BiHgLiF6 in P3 by r²SCAN+D3(BJ)+SOC → average volume per atom 12 Å³ per atom
Ga4CuAg in P4/mmm by HSE12s → average volume per atom 18 Å³ per atom
CsNaHgSe2 in I-4m2 by WC → average volume per atom 30 Å³ per atom
Ti2Zr4O3 in C2/m by DFT (LDA) → average volume per atom 14 Å³ per atom
Au4Hf in I4/m, ε_[001] = +1%, uniaxial by DFT (r2SCAN) → average volume per atom 18 Å³ per atom
alpha-Ti in P63/mmc, -0.8% uniaxial strain along [1-100] by GFN1-xTB (tight binding) → average volume per atom 18 Å³ per atom [lab value: unstrained Ti (P63/mmc): volume = 17.66 Å³/atom (diffraction)]
BeCN2 in I-4m2, ε_[001] = -2%, uniaxial by DFT (LDA) → average volume per atom 9 Å³ per atom
In3Ni2ZnMg3 in P-62m by optB88-vdW → average volume per atom 18 Å³ per atom